SevenNet-l3i5 (machine-learned potential) gives YCo2P2 (I4/mmm) an average volume per atom of 14.0 Å^3/atom.

GFN1-xTB (tight binding) gives 10H-silicon carbide (P3m1, trigonal) (under 8 GPa pressure) an average volume per atom of 10.9 Å^3/atom. Experiment gives SiC (P3m1) at ambient pressure a volume of 10.34 Å³/atom (diffraction).

HSE06 hybrid DFT predicts that Al3BN2Sb2 (Cm, monoclinic) has an average volume per atom of 15.8 Å^3/atom.

HSE06 hybrid DFT predicts that RuCu3Al4 (Cmmm, orthorhombic) has an average volume per atom of 13.2 Å^3/atom.

r2SCAN meta-GGA gives ZrZnAl2 (P4/mmm, tetragonal) (under 1.5 GPa pressure) an average volume per atom of 16.5 Å^3/atom.

HSE06 hybrid DFT gives Cu2CdSiSe3Te (Cm, monoclinic) an average volume per atom of 24.0 Å^3/atom.

r2SCAN meta-GGA predicts that ZnSc2In (Pmmm, orthorhombic) has an average volume per atom of 20.3 Å^3/atom.

r2SCAN meta-GGA gives Zr2CN4 (P-3m1) an average volume per atom of 12.6 Å^3/atom.